With PBEsol+DMFT, we obtain for Fe2PtPdSiGe (P4mm) ((1,1) superlattice) a computed electronic band gap of 0.00 eV.
With r²SCAN, we obtain for Ta4VWMn2 (P4/mmm) ((2,2) superlattice) a computed electronic band gap of 0.00 eV.
Calculations on Ta3Ag (P4/mmm) with HSE06 yield a computed electronic band gap of 0.00 eV.
Calculations on Mo3WTe2S2Se4 (Pm) (4 + 4 superlattice) with HSE06+D3 (remark: doubtful: two programs disagree under rev-vdW-DF2) yield a computed electronic band gap of 0.88 eV.
With PBEsol, we obtain for Ca2La2Zn2Al (R3m) ((4,4) superlattice) a computed electronic band gap of 0.00 eV.
Calculations on a two-dimensional (2D) nanosheet of Sc2Se3 (2L, θ = 180°, Se aligned over a deeper Se atom) with HSE06+D3 yield a computed electronic band gap of 2.33 eV.
With LDA, we obtain for Ta2Ni3 (P4/nmm) a computed electronic band gap of 0.00 eV.
With r2SCAN+rVV10, we obtain for Sr2CeZrN4 (P2/m) ((1,1) superlattice) a computed electronic band gap of 0.68 eV.
As measured, KTa0.5Nb0.5O3 (alloy) has a band gap of 3.6 eV. With SCAN0, we obtain for K2TaNbO6 (R3m) ((1,1) superlattice) a computed electronic band gap of 4.75 eV.
Calculations on CoAgCu4 (Amm2) (1 + 1 superlattice) with PBEsol yield a computed electronic band gap of 0.00 eV.
Measurements on ZnSnAs2 (I-42d) find a band gap of 0.7 eV (polycrystal, thermal gap from Arrhenius slope of high-temperature conductivity). Calculations on chalcopyrite ZnSnAs2 with HSE12 yield a computed electronic band gap of 0.96 eV.
With PBEsol, we obtain for BaPdRuSiGe (C222) ((1,1) superlattice) a computed electronic band gap of 0.00 eV.